Calculated properties

compound	symmetry	system	method	result	measured
Ge	P43212	-	HSE06 hybrid DFT	a-axis length 5.933 Å; lattice constant c 7.102 Å	a = 5.927, c = 6.969 Å (simple tetragonal st12 (Ge-III), X-ray diffraction)
YInO3	P63cm	Pb substituting for In, 1 in 6	r2SCAN meta-GGA	a-axis length 6.325 Å; lattice constant c 12.36 Å; average distance from the dopant site to its 5 nearest neighbors 2.246 Å; volume change per atom 1.866 %	-
trigonal Sr3HfGe2O9	P-3m1	Bi(Ge), sublattice concentration 1/6	r2SCAN meta-GGA	a-axis length 5.611 Å; lattice constant c 6.858 Å; average distance from the dopant site to its 6 nearest neighbors 2.132 Å; volume change per atom 4.782 %	-
orthorhombic perovskite potassium niobate	-	Cs(K), 25% Cs doping	HSE06 hybrid DFT	a-axis length 3.945 Å; unit-cell parameter b 5.845 Å; lattice constant c 5.897 Å; average distance from the dopant site to its 12 nearest neighbors 2.922 Å; volume change per atom 4.719 %	-